With r2SCAN meta-GGA, we obtain for wurtzite magnesium telluride (P63mc) an atomic volume of 33.7 Å3/atom. Experiment gives MgTe (P63mc) a volume of 32.42 Å³/atom (diffraction).